DFT results

PET-OMAD-S (machine-learned potential) run on LaCuSe2 [C2/m] (remark: without LO-TO splitting) finished: highest Γ-point phonon frequency = 196 cm⁻¹
PBEsol run on WTi5 [R32], at the lattice parameters of WAl5 (remark: without LO-TO splitting) finished: highest Γ-point phonon frequency = 337 cm⁻¹
SevenNet-0 (machine-learned potential) run on Y2Ni2Te [P-6m2], (0001) in-plane biaxial strain of -1% (remark: without LO-TO splitting) finished: highest Γ-point phonon frequency = 191 cm⁻¹
r2SCAN run on HfTiGe2C4 [P3m1], at the lattice parameters of HfTiSi2C4 (remark: without LO-TO splitting) finished: highest Γ-point phonon frequency = 823 cm⁻¹
MACE-MPA-0 (machine-learned potential) run on LiNi2Au9 [P-3m1], at the lattice parameters of LiPd2Au9 (remark: without LO-TO splitting) finished: highest Γ-point phonon frequency = 236 cm⁻¹
GFN1-xTB (tight binding) run on PtS [P42/m], (001) in-plane biaxial strain of +0.75% (remark: without LO-TO splitting) finished: highest Γ-point phonon frequency = 367 cm⁻¹
rVV10 run on black P [Cmce], sheared by +3% between the [100] and [001] axes (remark: without LO-TO splitting) finished: highest Γ-point phonon frequency = 454 cm⁻¹ [expt.: unstrained P (orthorhombic A17 black phosphorus, Cmce): highest zone-centre phonon = 467 cm⁻¹ (Raman)]
r2SCAN run on AgNa2BiBr6 [R3], at the lattice parameters of KNa2BiBr6 (remark: without LO-TO splitting) finished: highest Γ-point phonon frequency = 146 cm⁻¹
r2SCAN run on Pb2SeTe [Pmm2], +2.4% uniaxial strain along [010], other dimensions held (remark: without LO-TO splitting) finished: highest Γ-point phonon frequency = 96 cm⁻¹
r2SCAN run on HgSnSe [P3m1] (remark: without LO-TO splitting) finished: highest Γ-point phonon frequency = 150 cm⁻¹
PET-OMat-S (machine-learned potential) run on VIrSi [F-43m] (remark: without LO-TO splitting) finished: highest Γ-point phonon frequency = 310 cm⁻¹
PBEsol run on Sc2RuCo [P4/mmm] (remark: without LO-TO splitting) finished: highest Γ-point phonon frequency = 321 cm⁻¹
HSE06 run on Mo3Rh2Co [P-6m2] (remark: doubtful: the run may have ended in a false, metastable or unconverged electronic or spin state; without LO-TO splitting) finished: highest Γ-point phonon frequency = 348 cm⁻¹
PBEsol run on Mg5Se2Te3 [I-4m2], -1.6% strain applied along the [001] axis (remark: without LO-TO splitting) finished: highest Γ-point phonon frequency = 293 cm⁻¹
PBEsol run on Sc2LaSi6 [P6/mmm] (remark: without LO-TO splitting) finished: highest Γ-point phonon frequency = 507 cm⁻¹
r2SCAN run on Sr2ZnSbAs [Cmc21] (remark: without LO-TO splitting) finished: highest Γ-point phonon frequency = 225 cm⁻¹
HISS run on chalcopyrite CuAlS2 [I-42d], (110) in-plane biaxial strain of -1.5% (remark: without LO-TO splitting) finished: highest Γ-point phonon frequency = 465 cm⁻¹ [expt.: unstrained CuAlS2 (I-42d): highest zone-centre phonon = 446 cm⁻¹ (single crystal, 300 K, Raman scattering)]
PBEsol run on Mg2STe [R3m] (remark: without LO-TO splitting) finished: highest Γ-point phonon frequency = 344 cm⁻¹
PBEsol run on Ti2In [Cmcm], (001) in-plane biaxial strain of -0.75% (remark: without LO-TO splitting) finished: highest Γ-point phonon frequency = 278 cm⁻¹
HSE06 run on CuGa7 [Fm-3m] (remark: without LO-TO splitting) finished: highest Γ-point phonon frequency = 180 cm⁻¹
PET-OMAD-S (machine-learned potential) run on TiIr2Zn [P4/mmm] (remark: without LO-TO splitting) finished: highest Γ-point phonon frequency = 233 cm⁻¹
PBEsol run on MgY2ScAs [P4/mmm] (remark: without LO-TO splitting) finished: highest Γ-point phonon frequency = 379 cm⁻¹
r2SCAN run on SiC [Pnnm] (remark: without LO-TO splitting) finished: highest Γ-point phonon frequency = 912 cm⁻¹ [expt.: SiC (3-layer polytype, F-43m): highest zone-centre phonon = 795 cm⁻¹ (Raman)]
MACE-MPA-0 (machine-learned potential) run on Fe2Pt [Cmmm] (remark: without LO-TO splitting) finished: highest Γ-point phonon frequency = 216 cm⁻¹